Task: estimate the GGA-PBE result for rutile HfO2 (1 0 0) (4.9 Å film).
Answer: E_vac − E_CBM 3.42 eV
When HfO2 (phase not stated) is measured, the electron affinity is 2.7 eV.

Task: estimate the GGA-PBE result for Mg2AsCl (11-20) [R3m] (10.9 Å film) (remark: doubtful: it includes the strain energy of another functional's geometry).
Answer: surface energy -0.03 J/m2

Task: estimate the MACE-MPA-0+D3(BJ) (machine-learned potential) result for CdHgZn2S4 [Pm].
Answer: atomic volume 22.4 Å^3/atom

Task: estimate the MACE-MPA-0 (machine-learned potential) result for B20 CoGe [P213].
Answer: enthalpy of formation -0.21 eV/atom

Task: estimate the MACE-MPA-0 (machine-learned potential) result for the (11-20) surface of YSc2AlN4 [R3m] (6.4 Å film).
Answer: surface energy 1.75 J/m2

Q: What does GGA-PBE give for Al4B2P5N [P1]?
A: The ρ is 2.641 g/cc, the average nearest-neighbor distance ⟨d_NN⟩ is 1.945 Å, the lattice parameter along the a axis is 5.779 Å, the unit-cell parameter b is 6.072 Å, the c-axis length is 6.139 Å and the ⟨d_NN⟩ for Al is 2.057 Å.

Q: What does GGA-PBE give for a neutral missing As atom (site 3 of 3) in InAl5As6 [P-3m1] (36-atom cell, from the pure elements)?
A: The defect formation enthalpy ΔH_f is 1.31 eV.

Task: estimate the PBE+D3(BJ) result for a two-dimensional structure of BiSbSeTe2 [C2/m] (1 layer).
Answer: valence band maximum below the vacuum level 5.09 eV

Q: What does WC give for CaF2 (1 1 1) [Fm-3m] (15.9 Å film) (remark: doubtful: it includes the strain energy of another functional's geometry)?
A: The surface energy is 0.44 J/m2.
In experiments on it, the surface energy is 0.45 J/m² (single crystal, (111) face, low temperature, cleavage).

Task: estimate the GGA-PBEsol result for a neutral Sn antisite on the Si site (next to 4 Si) in Si4GeSn3 [R3m] (32-atom cell, from the pure elements).
Answer: defect formation enthalpy ΔH_f 0.02 eV

Q: What does RPBE give for a neutral S-on-Sb antisite (next to 2 S and 4 Te) in a sheet of Sb4S3Te3 (20-atom cell, from the pure elements) (remark: doubtful: it includes the strain energy of another functional's geometry)?
A: The defect formation enthalpy ΔH_f is 1.00 eV.

Task: estimate the HSE06@PBE result for MgZn3O4 (11-20) [P3m1] (4.9 Å film).
Answer: calculated band gap 3.65 eV
Experimentally, Mg0.25Zn0.75O (alloy, wurtzite, P63mc) has a band gap of 3.8 eV (film, 300 K, optical absorption).

Task: estimate the DFT-LDA result for a slab model of the (0001) surface of Sc2O3 (about 7 Å thick, with S for the outermost O).
Answer: density of states within about 0.2 eV of the Fermi energy 0.232 states/eV per atom

Q: What does EAM (force field) give for B33 ZrNi (1 1 0) (9.4 Å film)?
A: The surface energy is 2.37 J/m2.

Q: What does GGA-PBE give for the (001) surface of RhSn [P213] (10.3 Å film)?
A: The density of states within about 0.2 eV of the Fermi energy is 0.520 states/eV per atom.

Task: estimate the rev-vdW-DF2 result for In2ClBr [Amm2].
Answer: atomic volume 30.8 Å^3/atom

Q: What does EAM (force field) give for Fe4CoNi3 [Cmmm]?
A: The incompressibility is 140 GPa.

Task: estimate the MACE-MPA-0 (machine-learned potential) result for a neutral Si vacancy in Ge3Si3N8 [P-6] (28-atom cell, from the pure elements).
Answer: defect formation enthalpy ΔH_f 11.43 eV

Q: What does PBE+D3(BJ) give for a two-dimensional structure of Cd2In2O5 [P-3m1] (1 layer)?
A: The average nearest-neighbor distance ⟨d_NN⟩ is 2.244 Å, the thickness d from the bottommost to the topmost atom is 10.06 Å and the lattice parameter along the a axis is 3.337 Å.

Task: estimate the GGA-PBEsol result for InGaAl2O6 [Cm].
Answer: m_e* 0.29 m0

Task: estimate the GGA-PBE result for NbW2Si6 (1 1 0) [C2/m] (8.6 Å film).
Answer: density of states within about 0.2 eV of the Fermi energy 0.435 states/eV per atom

Q: What does revPBE give for In substituting for Ti in ZrTiO4 [I-4m2] (1 in 5)?
A: The calculated largest spacing between adjacent energy levels near the Fermi level is 2.734 eV and the calculated HOMO-LUMO energy gap ΔE_HL is 0.015 eV.
In the lab, undoped ZrTiO4 (alloy, Pbcn) shows a band gap of 3.65 eV (diffuse reflectance at room temperature).

Q: What does PBE+D3(BJ) give for WMoS4 [Cm] (remark: doubtful)?
A: The m_e* is 0.71 m0.

Q: What does PET-MAD-S 1.6 (machine-learned potential) give for the (001) surface of rock-salt VC [Fm-3m] (14.6 Å film)?
A: The surface energy is 1.26 J/m2.
When VC (Fm-3m) is measured, the mean surface energy is 1.35 J/m².

Task: estimate the DFT-LDA result for Bi2Te3 [R-3m] (remark: doubtful: it includes the strain energy of another functional's geometry).
Answer: enthalpy of formation -0.20 eV/atom
In experiments on it, the formation enthalpy is -77.4 kJ/mol (298 K).

Task: estimate the EAM (force field) result for PtPb4 [Ccce] (remark: doubtful: it relaxed to a cell whose proportions differ from the given one's by over 8%).
Answer: atomic volume 29.2 Å^3/atom
Experiment gives PtPb4 (P4/nbm) a volume of 26.55 Å³/atom (diffraction).

Task: estimate the GGA-PBE result for Ti (1 1 0) [Fm-3m] (22.9 Å film) (remark: doubtful: it includes the strain energy of another functional's geometry).
Answer: surface energy 2.06 J/m2
In experiments on Ti (P63/mmc), the mean surface energy is 1.7 J/m².

Task: estimate the r²SCAN+SOC result for a B atom occupying a N lattice site (site 1 of 3) in Ti6CN5 [P-1] (1 in 10) (remark: doubtful: it includes the strain energy of another functional's geometry).
Answer: ΔE_sub 2.68 eV

Task: estimate the rSCAN result for V substituting for Si (site 2 of 2) in kyanite (Al2SiO5) [P-1] (1 in 4).
Answer: net spin magnetic moment per cell 1 Bohr magnetons and maximum atom-resolved spin moment 0.937 Bohr magnetons

Task: estimate the r²SCAN+rVV10 result for ThFe2CSi (1 0 0) [Cmcm] (3.9 Å film).
Answer: density of states within about 0.2 eV of the Fermi energy 0.775 states/eV per atom

Task: estimate the GGA-PBEsol result for Y2Mn2AlSb (0 1 0) [Amm2] (5.9 Å film).
Answer: workfunction 3.46 eV

Task: estimate the GGA-PBEsol result for GaAlP2 [R3m].
Answer: lattice parameter along the a axis 3.839 Å and c-axis length 19.33 Å